Computed values

tetragonal Cu1 Ir2 Y3 (P4/mmm) was studied in r2SCAN+D3(BJ)-ATM, where its V/N equals 20.1 A^3/atom.

CaGaH5 (P21) (+1% biaxial strain in the (001) plane) was studied in r2SCAN+D3(BJ), where its V/N equals 10.4 A^3/atom.

trigonal Co2 Ga2 La1 Zr1 (P-3m1) was studied in MACE-MPA-0 (machine-learned potential), where its V/N equals 19.0 A^3/atom.

rhombohedral ordered Ga0.75Al0.25N (R3m) was studied in GFN1-xTB (tight binding), where its V/N equals 12.8 A^3/atom.

orthorhombic Ge1 La2 Pt1 (Amm2) was studied in HISS, where its V/N equals 26.5 A^3/atom.

Within rev-vdW-DF2, A15 Zr3Sn is found to have a V/N of 22.0 A^3/atom. Experimentally, it has a volume of 22.31 Å³/atom (diffraction).

rhombohedral Ca2 Ir1 Pt3 (R-3m) was studied in SCAN+rVV10, where its V/N equals 17.6 A^3/atom.

orthorhombic Ge1 Li2 S2 Se2 Sr1 (Fmm2) was studied in PBEsol, where its V/N equals 21.8 A^3/atom.

InSe (C2/m) (+1.5% biaxial strain in the (100) plane) was studied in optB88-vdW (remark: doubtful: it relaxed to a cell whose proportions differ from the given one's by over 8%), where its V/N equals 28.1 A^3/atom.

Within r2SCAN+D3(BJ), trigonal As1 P1 (P-3m1) (2 GPa) is found to have a V/N of 20.7 A^3/atom.

Within HSE06, orthorhombic Al2 In1 Y6 Zn3 (Immm) is found to have a V/N of 23.8 A^3/atom.

Within vdW-DF3-opt1, tetragonal ordered K0.5Rb0.5MgSb (P4mm) is found to have a V/N of 31.8 A^3/atom.

Within LDA, monoclinic Al1 In1 Te3 (Cc) is found to have a V/N of 32.1 A^3/atom.

Within r2SCAN, Rb2PN5 (Fmmm) is found to have a V/N of 20.0 A^3/atom.

Within rVV10, rhombohedral ordered In0.75Ga0.25S (R3m) is found to have a V/N of 26.0 A^3/atom.

triclinic CaGe2O5 (biaxially strained by -2% in the (100) plane) was studied in r2SCAN, where its V/N equals 11.1 A^3/atom. Measurements on unstrained CaGe2O5 (P-1) find a volume of 11.35 Å³/atom (diffraction).

K3BrI2 (P-3m1) was studied in r2SCAN, where its V/N equals 41.6 A^3/atom.

monoclinic Se2 Zr1 (P21/m) was studied in GFN1-xTB (tight binding) (remark: doubtful: it relaxed to a cell whose proportions differ from the given one's by over 8%), where its V/N equals 23.2 A^3/atom.

Within r2SCAN+D3(BJ)-ATM, tetragonal Cl4 Cs1 Rb2 Tl1 (I4/mmm) is found to have a V/N of 36.5 A^3/atom.

trigonal C1 Sc2 (P-3m1) was studied in rVV10, where its V/N equals 18.0 A^3/atom.

Within r2SCAN, W2V2Ge3Si5 (P4mm) is found to have a V/N of 13.6 A^3/atom.

Within r2SCAN, tetragonal Sc2 Ta3 Zn1 (P4/mmm) is found to have a V/N of 18.7 A^3/atom.

hexagonal C1 Hf1 Mo1 N1 (P-6) was studied in BEEF-vdW, where its V/N equals 12.1 A^3/atom.

Ta4W2Ti3 (P-3m1) was studied in PBEsol, where its V/N equals 16.7 A^3/atom.